## NiAs-type IrSn (space group P63/mmc), at 3 GPa
r2SCAN results
unit-cell parameter a: 3.965 Å
lattice parameter c: 5.610 Å
D_calc: 13.52 g/cm^3
avg. NN distance rNN: 2.685 Å
shortest Sn–neighbor distance in the first coordination shell: 2.685 Å
longest Sn bond length in the first coordination shell: 2.685 Å
experimental value: IrSn (B8_1, P63/mmc) at ambient pressure: a = 3.98 Å

## Sn2GeSi9 (space group P3m1, trigonal), uniaxial strain ε = +1.2% along [0001]
r2SCAN results
unit-cell parameter a: 3.960 Å
lattice parameter c: 20.05 Å
D_calc: 3.432 g/cm^3
avg. NN distance rNN: 2.420 Å
shortest Sn–neighbor distance in the first coordination shell: 2.516 Å
longest Sn bond length in the first coordination shell: 2.625 Å

## Co2N (dicobalt nitride) (space group Pnnm, orthorhombic)
r2SCAN results
unit-cell parameter a: 4.202 Å
b lattice parameter: 4.554 Å
lattice parameter c: 2.788 Å
D_calc: 8.209 g/cm^3
avg. NN distance rNN: 1.861 Å
shortest Co–neighbor distance in the first coordination shell: 1.861 Å
experimental value: a = 4.606 Å (X-ray powder photographs, on the paper's own axes), density 7.66 g/cm³ (X-ray density)

## RbNaMgO2 (space group C2/c, monoclinic), biaxial ε∥ = +3%, (001) plane
r2SCAN results
unit-cell parameter a: 6.942 Å
b lattice parameter: 10.39 Å
lattice parameter c: 5.499 Å
D_calc: 3.325 g/cm^3
avg. NN distance rNN: 2.264 Å
shortest Rb–neighbor distance in the first coordination shell: 2.935 Å

## MgLa2SnO6 (space group R-3, rhombohedral), uniaxial strain ε = +1.6% along [0001]
r2SCAN results
unit-cell parameter a: 5.689 Å
lattice parameter c: 13.93 Å
D_calc: 6.593 g/cm^3
avg. NN distance rNN: 2.122 Å
shortest La–neighbor distance in the first coordination shell: 2.379 Å
longest La bond length in the first coordination shell: 2.379 Å

## AuSn2Sb (space group R3m, rhombohedral)
r2SCAN results
unit-cell parameter a: 4.224 Å
lattice parameter c: 20.55 Å
D_calc: 8.724 g/cm^3
avg. NN distance rNN: 2.903 Å

## HfCo2Ga (space group Fm-3m), -2% uniaxial strain along [111]
r2SCAN results
unit-cell parameter a: 5.969 Å
D_calc: 11.44 g/cm^3
avg. NN distance rNN: 2.535 Å
shortest Co–neighbor distance in the first coordination shell: 2.529 Å
longest Co bond length in the first coordination shell: 2.603 Å
average transverse strain: 0.524 %
experimental value: unstrained HfCo2Ga (L2_1, Fm-3m): a = 6.032 Å

## Pb2Sn2S3Se (space group R-3m, rhombohedral)
r2SCAN results
unit-cell parameter a: 4.204 Å
lattice parameter c: 41.20 Å
D_calc: 6.532 g/cm^3
avg. NN distance rNN: 2.954 Å
shortest Se–neighbor distance in the first coordination shell: 3.003 Å
longest Se bond length in the first coordination shell: 3.003 Å

## TiRuCoGa (space group F-43m, cubic), under an applied pressure of 4 GPa
r2SCAN results
unit-cell parameter a: 5.887 Å
D_calc: 9.039 g/cm^3
avg. NN distance rNN: 2.549 Å
shortest Ga–neighbor distance in the first coordination shell: 2.549 Å
longest Ga bond length in the first coordination shell: 2.549 Å
change in cell volume: -1.731 %

## ZnMoO4 (zinc molybdate) (space group I4_1/a, tetragonal), under an applied pressure of 8 GPa
r2SCAN results
unit-cell parameter a: 4.770 Å
lattice parameter c: 10.88 Å
D_calc: 6.044 g/cm^3
avg. NN distance rNN: 1.826 Å
shortest O–neighbor distance in the first coordination shell: 1.786 Å
longest O bond length in the first coordination shell: 1.786 Å
experimental value: ZnMoO4 (P-1) at ambient pressure: density 4.34 g/cm³

## SnBi4S7 (space group P-3m1, trigonal), uniaxial strain ε = +2.4% along [11-20]
r²SCAN+rVV10 results
unit-cell parameter a: 4.031 Å
lattice parameter c: 21.86 Å
D_calc: 6.271 g/cm^3
avg. NN distance rNN: 2.778 Å
shortest S–neighbor distance in the first coordination shell: 2.714 Å
longest S bond length in the first coordination shell: 3.000 Å

## Nb2AuC (space group R-3m, rhombohedral)
r2SCAN results
unit-cell parameter a: 3.165 Å
lattice parameter c: 20.79 Å
D_calc: 10.90 g/cm^3
avg. NN distance rNN: 2.363 Å
shortest Nb–neighbor distance in the first coordination shell: 2.175 Å
longest Nb bond length in the first coordination shell: 2.175 Å

## In3Al2As2Sb3 (space group R3m, rhombohedral)
r2SCAN results
unit-cell parameter a: 4.386 Å
lattice parameter c: 54.13 Å
D_calc: 5.046 g/cm^3
avg. NN distance rNN: 2.653 Å

## WTi3Si4 (space group Pmm2)
r2SCAN results
unit-cell parameter a: 3.002 Å
b lattice parameter: 8.128 Å
lattice parameter c: 4.827 Å
D_calc: 6.200 g/cm^3
avg. NN distance rNN: 2.615 Å

## GaAl3AsSb3 (space group P3m1, trigonal), uniaxial strain ε = +2.4% along [0001]
r2SCAN results
unit-cell parameter a: 4.254 Å
lattice parameter c: 14.41 Å
D_calc: 4.343 g/cm^3
avg. NN distance rNN: 2.606 Å
shortest Al–neighbor distance in the first coordination shell: 2.509 Å
longest Al bond length in the first coordination shell: 2.716 Å

## BaZn2GeSi (space group I4mm)
PBEsol results
unit-cell parameter a: 4.471 Å
lattice parameter c: 10.14 Å
D_calc: 6.038 g/cm^3
avg. NN distance rNN: 2.691 Å